{"compound": "Heusler MnCo2Ga", "space_group": "Fm-3m", "method": "r²SCAN", "net magnetic moment μ [μB/atom]": 1.15, "lab value": "saturation moment per atom = 1.012 μB (L21 full Heusler (Cu2MnAl type), magnetometry)"}
{"compound": "InCrO3", "space_group": "R3c", "system": "-2% biaxial strain in the (11-20) plane", "method": "GGA-PBE", "net magnetic moment μ [μB/atom]": 0.60}
{"compound": "NaVS2", "space_group": "C2/m", "system": "+3% biaxial strain in the (001) plane", "method": "r²SCAN", "net magnetic moment μ [μB/atom]": 0.00}
{"compound": "Sr2GeCrO6", "space_group": "P-3m1", "method": "GGA-PBEsol", "net magnetic moment μ [μB/atom]": 0.20}
{"compound": "Mn20Mg3P6", "space_group": "Fm-3m", "method": "GGA-PBE", "net magnetic moment μ [μB/atom]": 0.87}
{"compound": "LiCrS2", "space_group": "C2/m", "method": "r²SCAN", "net magnetic moment μ [μB/atom]": 0.00}
{"compound": "Pd6PtFe", "space_group": "Cmcm", "method": "GGA-PBE", "net magnetic moment μ [μB/atom]": 0.67}
{"compound": "BaMnPb2", "space_group": "I4/mmm", "method": "r²SCAN", "net magnetic moment μ [μB/atom]": 0.00}